Computed values

hcp Mg in P63/mmc (+3% biaxial strain in the (10-10) plane) was studied in MEAM (force field), where its softest optical mode frequency at q = 0 (negative if unstable) equals 123.0 cm-1. YLuTa2O8 in C2, no. 5 (-2.4% biaxial strain in the (001) plane) was studied in HSE06@PBE, where its theoretical electronic band gap equals 5.92 eV. Within DFT-HSE06, ordered In0.5Al0.5N in P3m1, no. 156 is found to have a theoretical direct gap Eg,dir of 1.969 eV. Measurements on In0.5Al0.5N (alloy, wurtzite, P63mc) find an optical gap of 2.56 eV (film, sputtered on sapphire, degenerate n-type 10^20-10^21 cm-3, Burstein-Moss shifted). LiMgPt4 in P-6, no. 174 was studied in DFT-PBEsol, where its unit cell dimension a equals 4.740 Å, its cell length c equals 4.527 Å, its crystal density equals 15.30 g/cm3, its mean NN distance equals 2.723 Å, its shortest Mg–neighbor distance in the first coordination shell equals 2.737 Å and its largest Mg–ligand distance in the first coordination shell equals 2.768 Å. Within DFT-PBE, TiO2 in Pnma, no. 62 is found to have a ΔHf of -3.06 eV per atom. Measurements on TiO2 (rutile, P42/mnm) find a formation enthalpy of -944.75 kJ/mol (298.15 K, oxygen combustion calorimetry). Within SevenNet-l3i5 (machine-learned potential), TiCr2Ga6 in C222, no. 21 (remark: without LO-TO splitting) is found to have a maximum zone-center phonon frequency (no LO-TO splitting) of 248 cm-1. Within SevenNet-0+D3(BJ) (machine-learned potential), KCdSb in P4/nmm, no. 129 (-0.75% uniaxial strain along [110]) is found to have a strain energy per atom of 0.107 meV atom⁻¹ and a uniaxial stress (+ tensile, − compressive) of -0.150 GPa. Y2TaNO8 in Cm was studied in DFT-PBE, where its average N-site bond length (6 nearest neighbors) equals 2.077 Å. Within PBEsol+D3(BJ), Zn3SiO5 in P4/nmm, no. 129 (remark: doubtful) is found to have a harmonic mean of the directional hole effective masses of 1.438 m0. Within mBJ, ZrI4 in P-43m, no. 215 (-1% biaxial strain in the (001) plane) (remark: doubtful) is found to have an electron effective mass m* of 2.12 m0. Within DFT-PBE, MgGeN2 in R-3m is found to have a Debye temperature from elastic constants of 792.9 K. ilmenite NaSbO3 was studied in DFT-PBEsol, where its εs equals 7.8. Rb4PtPd in R-3m, no. 166 (on the lattice of K4PtPd) was studied in PET-OMat-S (machine-learned potential), where its bulk modulus B equals 19 GPa. NaCl-type AgCl was studied in GFN1-xTB (tight binding), where its Poisson's ratio (Hill) equals 0.433, its aggregate compressional wave velocity VP equals 3.701 km/s, its polycrystalline transverse sound velocity equals 1.273 km/s and its Debye temperature from elastic constants equals 154.4 K. Experiment gives it a Poisson's ratio of 0.414 (isotropic average of measured elastic constants), a longitudinal speed of sound of 3.114 km/s (rock salt, 295 K, Hill average of single-crystal elastic constants, ultrasonic pulse), a transverse speed of sound of 1.194 km/s (rock salt, 295 K, Hill average of single-crystal elastic constants, ultrasonic pulse) and a Debye temperature of 183 K (298 K, calorimetric, room temperature fit). Sc3GaGe in Pm-3m, no. 221 was studied in DFT-PBE (remark: without LO-TO splitting), where its maximum zone-center phonon frequency (no LO-TO splitting) equals 373 cm-1. Pt3PdGeSi3 in Pm, no. 6 was studied in DFT-r2SCAN, where its atomic volume equals 15.3 Å³ per atom. TiCoSi in P-62m (+0.5% biaxial strain in the (0001) plane) was studied in DFT-r2SCAN, where its electronic DOS in a window of about ±0.2 eV centered on the Fermi energy equals 0.672 states/eV per atom, its strain energy per atom equals 0.685 meV atom⁻¹ and its average in-plane normal stress (+ tensile, − compressive) equals 1.641 GPa. Within PBEsol+D3, Ga4Te2SeS in P3m1, no. 156 is found to have a harmonic mean of the directional hole effective masses of 0.257 m0. Within DFT-PBE, Li2TaNbO6 in R3 (+3% shear strain between [1-100] and [11-20]) is found to have a harmonic mean of the directional hole effective masses of 1.924 m0. Within PET-MAD-S 1.6 (machine-learned potential), Ti3B2Si in P63/mmc, no. 194 is found to have a VRH shear modulus G of 71.15 GPa, a Hill-averaged Young's modulus of 184.2 GPa, an elastic modulus C11 of 206.5 GPa, an elastic modulus C12 of 105.6 GPa, an elastic modulus C13 of 127.7 GPa and an elastic modulus C33 of 213.0 GPa. Within DFT-r2SCAN, PbCl2-type BaCl2 is found to have an εs of 9.7. In experiments on it, the static permittivity is 11.4 (298 K, at 60 MHz). Within SCAN, SnSi2 in C2/m (+2% uniaxial strain along [001]) is found to have an electronic DOS in a window of about ±0.4 eV centered on the Fermi energy of 0.144 states/eV per atom. A freestanding sheet of As2Te3 was studied in DFT-r2SCAN, where its theoretical direct gap Eg,dir equals 0.907 eV. Within DFT-PBE, In4P3Sb in P3m1 (on the lattice of In4As3Sb) is found to have a bulk modulus B of 33 GPa. Within PBE0@PBE, a freestanding sheet of BN is found to have an electron affinity χ of 0.69 eV. Within PBE+D3(BJ), Sn3ReS8 in P-6m2, no. 187 is found to have an atomic volume of 20.6 Å³ per atom. Within DFT-PBE, Ca6PBiCl6 in P4/mmm is found to have a ΔHf of -1.91 eV per atom. Within DFT-PBEsol, CsKCdSe2 in P-4m2, no. 115 is found to have a bulk modulus B of 26 GPa. Sn5SSe2Te2 in Imm2, no. 44 (+3% biaxial strain in the (100) plane) was studied in DFT-PBEsol, where its atomic volume equals 28.8 Å³ per atom. Within DFT-PBE, YCoGa5 in P4/mmm (+1.5% biaxial strain in the (001) plane) is found to have a unit cell dimension a of 4.291 Å, a cell length c of 6.776 Å, a crystal density of 6.608 g/cm3, a mean NN distance of 2.644 Å, a shortest Co–neighbor distance in the first coordination shell of 2.499 Å and a largest Co–ligand distance in the first coordination shell of 2.499 Å. In the lab, unstrained YCoGa5 (HoCoGa5-type tetragonal, P4/mmm) shows a = 4.213, c = 6.793 Å (single crystal, 296 K, single-crystal X-ray diffraction). Ta2Nb2CN3 in P4/mmm, no. 123 (at 4 GPa) was studied in DFT-PBE, where its atomic volume equals 10.8 Å³ per atom. NaFeO2 in C2/m, no. 12 was studied in SevenNet-0 (machine-learned potential) (remark: doubtful), where its atomic volume equals 11.0 Å³ per atom. As measured, NaFeO2 (Pna21) has a volume of 13.60 Å³/atom (diffraction).